Li3CaMnN3 (R-3): theory against experiment

### Lattice constant a
| source | value | notes |
|---|---|---|
| PBE | 5.719 Å | calculated |
| lab | 5.744 Å | single crystal, 295 K, single-crystal X-ray diffraction |

### Lattice constant c
| source | value | notes |
|---|---|---|
| PBE | 18.51 Å | calculated |
| lab | 18.56 Å | single crystal, 295 K, single-crystal X-ray diffraction |

### Band gap
| source | value | notes |
|---|---|---|
| PBEsol | 0.86 eV | calculated |
| r²SCAN | 1.47 eV | calculated |
| HSE06 | 2.75 eV | calculated |
| PBE | 0.94 eV | calculated |
| r²SCAN+rVV10 | 1.45 eV | calculated |
| lab | 1.19 eV | powder, diffuse reflectance |